formula & space group & observed & functional & volume [Å³ per atom] \\
\hline
NaCuS & Pnma & - & r2SCAN+rVV10 & 15.6 \\
Li2ThIn & Fm-3m & - & r2SCAN meta-GGA & 21.2 \\
niobium molybdenum beryllium boride (NbMoBeB$_{2}$) & No. 63 & - & r2SCAN meta-GGA & 10.2 \\
cesium scandium tin oxide (CsScSn$_{2}$O$_{6}$) & No. 71 & - & r2SCAN+rVV10 & 16.4 \\
zinc tin tantalum oxide (ZnSnTa$_{2}$O$_{8}$) & No. 3 & - & r2SCAN meta-GGA & 11.4 \\
HfP & Fm-3m & - & DFT (PBEsol) & 17.4 \\
NbIrB3 & Cmcm & - & r2SCAN meta-GGA & 9.6 \\
BaB$_{2}$S$_{4}$ & No. 125 & BaB2S4 (Cc): volume 20.99 Å³/atom (diffraction) & r2SCAN+rVV10 & 21.1 \\
TaO$_{2}$I & No. 63 & - & optB86b-vdW & 19.2 \\
ordered BaMg$_{0.25}$Cd$_{0.75}$ & No. 229 & - & r2SCAN meta-GGA & 38.9 \\
CaCdSi2P4 & I-4 & - & r2SCAN meta-GGA & 21.9 \\
calcium imide & No. 160 & - & DFT (PBEsol) & 11.0 \\
Ba2AcPaO6 & R-3 & - & r2SCAN+rVV10 & 18.4 \\
half-Heusler SnPtHf & - & volume 20.94 Å³/atom (diffraction) & r2SCAN+rVV10 & 21.1 \\
TiFe$_{3}$ intermetallic & No. 225 & - & r2SCAN meta-GGA & 12.4 \\
KSr3Ge4 & Pmm2 & - & DFT (PBEsol) & 28.6 \\
Rb$_{2}$In$_{3}$ intermetallic & No. 139 & - & r2SCAN+rVV10 & 37.1 \\
Na8PdBi7Sb2 & P4/mmm & - & r2SCAN meta-GGA & 27.1 \\
potassium lithium telluride (KLiTe) & No. 129 & volume 30.12 Å³/atom (diffraction) & r2SCAN meta-GGA & 30.1 \\
CsInO$_{4}$H$_{4}$ & No. 5 & - & r2SCAN meta-GGA & 12.1 \\
Ni$_{2}$La$_{3}$B$_{2}$N$_{3}$ & No. 139 & volume 14.38 Å³/atom (diffraction) & r2SCAN meta-GGA & 14.1 \\
hafnium zirconium tin nitride (Hf$_{2}$ZrSnN) & No. 63 & - & r2SCAN meta-GGA & 17.8 \\
ordered K$_{0.5}$Na$_{0.5}$Cl & No. 74 & - & r2SCAN meta-GGA & 26.9 \\
Hg2SnF4 & I4/m & - & r2SCAN+rVV10 & 18.2 \\